At the r2SCAN+rVV10 level, SbO(AsO₄) [P2₁2₁2₁] shows a volume of 14.0 Å3/atom. When it is measured, the volume is 14.04 Å³/atom (diffraction). At the r²SCAN level, Rb2HfO2(O2) [C2/c] (no spin) shows a volume of 17.9 Å3/atom. At the r²SCAN level, ordered CdSe₀.₂₅S₀.₇₅ [I4̄2m] shows a volume of 26.2 Å3/atom. At the r2SCAN+rVV10 level, K4Li2CaSiAs4 [I-42m] shows a volume of 25.9 Å3/atom. At the r²SCAN level, the yttrium scandium sulfide YScS₃ [R3c] shows a volume of 23.1 Å3/atom. At the r²SCAN level, intermetallic CoCuGa₂ [Fm3̄m] shows a volume of 12.4 Å3/atom. At the r²SCAN level, Mg3Hg2Be5F20 [Fddd] shows a volume of 10.8 Å3/atom. At the r²SCAN level, Nb36O37 [Cmmm] shows a volume of 12.4 Å3/atom. At the B3LYP level, Cu16RuSi7O24 [P1] shows a volume of 14.1 Å3/atom. According to r²SCAN, intermetallic Zr₂VAl₃ [Cmcm] has a volume of 17.9 Å3/atom. At the r2SCAN+rVV10 level, Mg₅Sc₁₀Zr₂Te₂₁Se₃ [P3m1] shows a volume of 30.7 Å3/atom. At the r²SCAN level, intermetallic MgCo₈Al₇ [Pm3̄m] shows a volume of 11.4 Å3/atom. At the r2SCAN+rVV10 level, LiCa4GaAs2Te3 [P2/m] shows a volume of 26.8 Å3/atom. According to r²SCAN, the strontium calcium cadmium fluoride SrCaCdF₆ [P6̄] has a volume of 12.7 Å3/atom. According to r²SCAN, LaBiO4 [C2/c] has a volume of 14.9 Å3/atom. According to r²SCAN, the rubidium vanadium sulfide RbV₁₂S₄ [Cmmm] has a volume of 16.2 Å3/atom. According to r2SCAN+rVV10, CsLiSn2 [P-1] has a volume of 35.6 Å3/atom. According to PBEsol, rutile TiO₂ has a volume of 10.3 Å3/atom. Experimentally, it has a volume of 10.39 Å³/atom (diffraction). At the r²SCAN level, Co₃SeS₅ [P2₁] shows a volume of 14.6 Å3/atom. At the r²SCAN level, PaP2 [P4/nmm] shows a volume of 19.6 Å3/atom. According to r2SCAN+U+rVV10, the lithium nickel scandium oxide LiNi₂ScO₄ [Cmmm] has a volume of 9.4 Å3/atom. At the r²SCAN level, intermetallic La₃Y₂Pt₃ [P6₃/mcm] shows a volume of 26.4 Å3/atom. At the r²SCAN level, the lanthanum copper gold arsenide La₄CuAu₂As₈ [C2] shows a volume of 23.7 Å3/atom. According to r²SCAN, the zirconium nitride Zr₁₁N₁₆ [P4̄] has a volume of 11.5 Å3/atom.